Computed values

rhombohedral TlLaS$_{2}$ (R-3m); QSGW with the vertex; quasiparticle band gap from QSGW including vertex corrections 2.92 eV; minimum direct band gap from QSGW with vertex corrections 3.53 eV
Cu2CdO4 (I41/a); Boltzmann equation in the hybrid HSE06; relative coherence contribution to the lattice thermal conductivity at 300 K (BTE, HSE06) 5.45 %; lattice thermal conductivity anisotropy ratio κ$_{max}$/κ$_{min}$ at 300 K (BTE, HSE06) 1.48; κ$_{L}$ along the lowest-κ direction at 300 K (HSE06, BTE) 6.08 W m⁻¹ K⁻¹; avg. phonon linewidth/frequency (300 K, BTE, HSE06) 1.58 %; orientation-averaged phonon thermal conductivity at 300 K calculated with the HSE06 hybrid functional 7 W m⁻¹ K⁻¹
orthorhombic Ca$_{3}$Mn$_{2}$O$_{7}$ (Cmc2$_{1}$); r2SCAN+U; mean free path at which the normalized cumulative κ$_{ph}$ reaches 0.5 at 300 K in r²SCAN+U BTE calculations 39.3 nm; Γ$_{4ph}$/Γ$_{total}$ of heat-carrying phonons at 300 K (r2SCAN+U, BTE) 9.3 %
monoclinic Mn$_{3}$Al$_{2}$Ge (C2/m); r2SCAN; bulk modulus K 104 GPa
tetragonal Sc$_{2}$Mg$_{2}$Co (001) surface (I4/mmm); r2SCAN+rVV10; surface energy 0.93 J m-2
cubic SmN (Fm-3m); r2SCAN (remark: 4f levels left out); theoretical bandgap 0.21 eV; vs experimental value: SmN (Fm-3m): optical gap 1.3 eV (give or take 0.1, at an unstated temperature, by optical reflection and transmission, on a polycrystalline film)
Zn4Se3S (R3m), (11-20) surface; r2SCAN+rVV10; ionization potential (IP) 6.03 eV
tetragonal ZnGa$_{2}$GeN$_{4}$ (I-42m); r2SCAN with independent particles and HSE06's gap, where absorption reaches 1 per μm; optical absorption edge taken at α = 1 μm⁻¹ 3.22 eV
Sc2IrGa (P4/mmm); r2SCAN; formation energy per atom -0.89 eV/atom
BZT (Ba$_{3}$ZnTa$_{2}$O$_{9}$); MPB, on r2SCAN with the gap of HSE06; min. pitch of two adjacent waveguides operating at 450 nm 732 nm
B8 BeSe; HSE06 with spin-orbit coupling where it matters, averaged at 300 K, over all directions; ⟨m$_{h}$*⟩ (HSE06) 0.43 m₀
tetragonal Ho$_{4}$GaSe$_{3}$ (I4/mmm); r2SCAN+rVV10 (remark: 4f moments left out); magnetic moment per atom 0.00 μB/atom
beta-Al2TiO5 (Cmcm); Boltzmann equation in r2SCAN+U; relative contribution of phonon coherences to the lattice thermal conductivity at 300 K (BTE, r2SCAN+U) 6.74 %; r2SCAN+U Boltzmann-transport phonon thermal conductivity anisotropy factor (highest/lowest direction) at T = 300 K 1.12; minimum over directions of the lattice thermal conductivity κ$_{l}$ at 300 K from Boltzmann transport using r2SCAN with a Hubbard U correction 11.61 W m⁻¹ K⁻¹; average phonon linewidth-to-frequency ratio at 300 K from the Boltzmann transport equation with r2SCAN+U 2.44 %; average lattice thermal conductivity at 300 K (r2SCAN+U) 12.4 W m⁻¹ K⁻¹; vs experimental value: thermal conductivity 2 W/(m K) (orthorhombic, ceramic, 293 K)
InSb3S6 (P21/m); AMSET (on HSE06's bands); electron mobility in the photodiode 24.3 cm²/Vs; hole mobility in the photodiode 21.5 cm²/Vs
orthorhombic Sc$_{3}$HfO$_{4}$ (Cmmm); r2SCAN; √⟨v_F²⟩ 6.13 10⁵ m/s; a-axis plasma frequency 5.13 eV; Drude plasma frequency for E ∥ b 5.92 eV; plasma frequency along the c axis 6.27 eV
ErAgW2O8 (C2/m); HSE06; formation energy per atom -2.30 eV/atom
tetragonal AgHg$_{2}$AlSe$_{4}$ (I-4); HSE06; V/N 27.0 Å³/atom
tetragonal zircon BiVO4 (I41/amd); HSE06; static k value 89.0; vs experimental value: BiVO4 (C2/c): static permittivity 68 (polycrystal, microwave measurement at 5 GHz)
tetragonal AgZn$_{2}$GaSe$_{4}$ (I-42m); HSE06; phonon thermal conductivity along a at 300 K from the BTE with HSE06 force constants 3.67 W m⁻¹ K⁻¹; phononic thermal conductivity κ$_{ph}$ parallel to the crystallographic b axis at 300 K from the BTE at the HSE06 level 3.67 W m⁻¹ K⁻¹; lattice thermal cond. κ$_{latt}$ ∥ c (T = 300 K, HSE06, Boltzmann eq.) 3.61 W m⁻¹ K⁻¹; mean free path above which phonons carry half of the heat at 300 K (Boltzmann transport, HSE06) 94.2 nm; average isotopically pure lattice thermal conductivity at 300 K (BTE, HSE06) 3.69 W m⁻¹ K⁻¹; fraction of the scattering of heat-carrying phonons arising from four-phonon (4ph) processes in an HSE06 Boltzmann transport calculation at 300 K 18.3 %
Cd4ZnTe5 (I-4); r2SCAN; bulk modulus K 42 GPa
hexagonal Y$_{5}$CuPb$_{3}$ (P6$_{3}$/mcm); r2SCAN; density ρ 7.69 g/cm^3; energy relative to the most stable decomposition products 23 meV per atom; atomisation energy per atom 4.32 eV/atom; N(E$_{F}$) 0.68 per eV per atom
monoclinic Fe$_{3}$CrV$_{4}$O$_{16}$ (P2/m); r2SCAN+U; shear modulus 58 GPa; elastic modulus 147 GPa
tetragonal CsPb$_{12}$ (I4/mmm); r2SCAN; V/N 34.0 Å³/atom
hexagonal Fe$_{3}$AlSi$_{2}$ (P6/mmm); r2SCAN; max. atomic moment 1.96 μB; saturation magnetization 0.00 T; Fermi-level spin polarization magnitude 0.00 %; min(E$_{non}$-FM) − E$_{FM}$ -38 meV per magnetic atom